Simulation summary

Task: estimate the DFT-r2SCAN result for La3HfBi5 (P63/mcm) (remark: without dispersion, so weakly bound layers or chains may lie too far apart).
Answer: cell length a 9.855 Å and c 6.576 Å
When La3HfBi5 (P63/mcm) is measured, a = 9.751, c = 6.509 Å (293 K, X-ray powder diffraction).

Task: estimate the DFT-HSE06 result for polar orthorhombic (Pca21) ZrO2 with Ga on 6.25% of the cation sites and Nb on 6.25% of the cation sites (stress-free, one quasi-random Zr28Ga2Nb2O64 cell) (remark: not checked against measurements).
Answer: cell length a 5.282 Å, cell parameter b 5.027 Å and lattice parameter c 5.063 Å

Task: estimate the DFT-r2SCAN result for layered hexagonal (held flat) AlN with Sc on 33.3% of the cation sites, with the dopants filling adjacent basal planes in turn (stress-free, Al32Sc16N48 cell).
Answer: cell length a 3.470 Å and lattice parameter c 4.222 Å

Q: What does DFT-r2SCAN give for (Ca, Hf)-codoped w-GaN with Ca on 12.5% and Hf on 12.5% of cation sites (relaxed lattice parameters and positions (zero stress), one Ga$_{36}$Ca$_6$Hf$_6$N$_{48}$ SQS, no configurational averaging) (remark: not checked against measurements)?
A: The cell length a is 3.317 Å and the lattice parameter c is 5.263 Å.

Task: estimate the r2SCAN+rVV10 result for Ti-doped layered hexagonal Al$_{0.67}$Sc$_{0.33}$N with charge-compensating cation vacancies (Ti on 6.25%, vacancies on 2.08% of cation sites), layers held flat (relaxed lattice parameters and positions (zero stress), one Al$_{28}$Sc$_{16}$Ti$_3$N$_{48}$ SQS, no configurational averaging) (remark: not checked against measurements).
Answer: cell length a 3.446 Å and lattice parameter c 4.288 Å

Q: What does DFT-HSE06 give for the polar Pca2₁ phase of ZrO$_2$ with 3.12 cat.% Ni and compensating vacancies on 1.56% of O sites (relaxed lattice parameters and positions (zero stress), one Zr$_{31}$NiO$_{63}$ SQS, no configurational averaging) (remark: not checked against measurements)?
A: The cell length a is 5.266 Å, the cell parameter b is 5.055 Å and the lattice parameter c is 5.094 Å.

Task: estimate the DFT-PBEsol result for (Zn, Hf)-codoped w-AlN with Zn on 16.7% and Hf on 16.7% of cation sites ((0001) film, +3% biaxial strain, one Al$_{32}$Zn$_8$Hf$_8$N$_{48}$ SQS) (remark: not checked against measurements).
Answer: cell length a 3.315 Å and lattice parameter c 4.886 Å

Q: What does DFT-r2SCAN give for In$_8$IrLa$_2$ (P4/mmm, No. 123)?
A: The cell length a is 4.731 Å and the c is 12.405 Å.
Experiment gives it a = 4.706, c = 12.312 Å (293 K, diffraction).

Q: What does DFT-PBEsol give for w-GaN:B with B at 16.7% of cation sites ((0001) film, +2% biaxial strain, one Ga$_{40}$B$_8$N$_{48}$ SQS) (remark: not checked against measurements)?
A: The cell length a is 3.135 Å and the lattice parameter c is 4.980 Å.

Q: What does r2SCAN+rVV10 give for B-substituted Ga$_{0.75}$Sc$_{0.25}$N in the layered hexagonal phase, kept flat, with B at 8.33% cation-site occupancy (relaxed lattice parameters and positions (zero stress), one Ga$_{32}$Sc$_{12}$B$_4$N$_{48}$ SQS, no configurational averaging) (remark: not checked against measurements)?
A: The cell length a is 3.332 Å and the lattice parameter c is 4.736 Å.

Q: What does DFT-r2SCAN give for HfPtSi (Pnma) (axes b < a < c)?
A: The cell length a is 6.565 Å, the cell parameter along the b axis is 3.886 Å and the c is 7.526 Å.
When HfPtSi (Pnma) is measured, a = 6.549, b = 3.883, c = 7.506 Å (powder XRD, on the paper's own axes).

Task: estimate the DFT-r2SCAN result for RhSe$_2$ (Pnma, No. 62) (lattice constants b < c < a).
Answer: cell length a 21.104 Å, cell parameter along the b axis 3.730 Å and c 5.995 Å

Task: estimate the DFT-r2SCAN result for La/Mo co-substituted Pca2₁ ZrO$_2$ (La on 6.25% of cation sites, Mo on 3.12% of cation sites) (relaxed lattice parameters and positions (zero stress), one Zr$_{29}$La$_2$MoO$_{64}$ SQS, no configurational averaging) (remark: not checked against measurements).
Answer: cell length a 5.341 Å, cell parameter b 5.117 Å and lattice parameter c 5.138 Å

Q: What does DFT (LDA) give for La-doped rocksalt Al$_{0.83}$Sc$_{0.17}$N with 2.08% of the cation sites substituted (relaxed lattice parameters and positions (zero stress), one Al$_{39}$Sc$_8$LaN$_{48}$ SQS, no configurational averaging) (remark: not checked against measurements)?
A: The cell length a is 4.136 Å.

Q: What does DFT-PBEsol give for perovskite BaTiO3 with 3 Ca for Ba in 8 formula units (one quasi-random cell, stress-free, space group Pmm2, pseudocubic axes a ≤ b ≤ c) (remark: not checked against measurements)?
A: The a-axis length is 3.895 Å, the unit-cell edge length b is 3.896 Å, the c is 4.056 Å and the V/f.u. is 61.55 Å3.

Q: What does DFT-r2SCAN give for layered hexagonal (held flat) Al0.67Sc0.33N with In on 16.7% of the cation sites (stress-free, one quasi-random Al24Sc16In8N48 cell) (remark: not checked against measurements)?
A: The cell length a is 3.504 Å and the lattice parameter c is 4.432 Å.

Task: estimate the r2SCAN+rVV10 result for polar orthorhombic HfO$_2$ (space group Pca2_1) with 12.5% of the cations replaced by V and 6.25% of the anions replaced by N (relaxed lattice parameters and positions (zero stress), one Hf$_{28}$V$_4$O$_{60}$N$_4$ SQS, no configurational averaging) (remark: not checked against measurements).
Answer: cell length a 5.290 Å, cell parameter b 4.989 Å and lattice parameter c 5.038 Å

Q: What does DFT-r2SCAN give for W2C (P-31m)?
A: The cell length a is 5.234 Å and the c is 4.748 Å.
In experiments on W2C (P-31m), a = 5.19, c = 4.724 Å (neutron powder diffraction).

Task: estimate the DFT-PBEsol result for (La, Ga) co-substituted perovskite CaTiO$_3$ (2 La on Ca sites and 2 Ga on Ti sites per 8 formula units) (single SQS, zero stress, space group Pm, pseudocubic axes a ≤ b ≤ c) (remark: not checked against measurements).
Answer: a-axis length 3.822 Å, unit-cell edge length b 3.832 Å, c 3.839 Å and V/f.u. 56.21 Å3

Q: What does DFT-r2SCAN give for PVZr (Pnma, No. 62) (lattice parameters b < a < c)?
A: The cell length a is 6.610 Å, the cell parameter along the b axis is 3.511 Å and the c is 7.899 Å.
Measurements on PVZr (Pnma) find a = 6.602, b = 3.538, c = 7.908 Å (diffraction, on the paper's own axes).

Q: What does DFT-PBEsol give for w-AlN:In with In at 16.7% of cation sites ((0001) film, -1% biaxial strain, one Al$_{40}$In$_8$N$_{48}$ SQS) (remark: not checked against measurements)?
A: The cell length a is 3.147 Å and the lattice parameter c is 5.143 Å.

Q: What does DFT (LDA) give for w-GaN:Yb with Yb at 16.7% of cation sites (relaxed lattice parameters and positions (zero stress), one Ga$_{40}$Yb$_8$N$_{48}$ SQS, no configurational averaging) (remark: not checked against measurements)?
A: The cell length a is 3.244 Å and the lattice parameter c is 5.192 Å.

Task: estimate the r2SCAN+rVV10 result for the polar Pca2₁ phase of HfO$_2$ with 3.12 cat.% Mg and compensating vacancies on 1.56% of O sites ((001) film, -1% biaxial strain, one Hf$_{31}$MgO$_{63}$ SQS) (remark: not checked against measurements).
Answer: cell length a 5.171 Å, cell parameter b 4.965 Å and lattice parameter c 5.087 Å

Q: What does RPBE give for antifluorite PRh$_2$?
A: The cell length a is 5.5757 Å.
Experiment gives it a = 5.516 Å.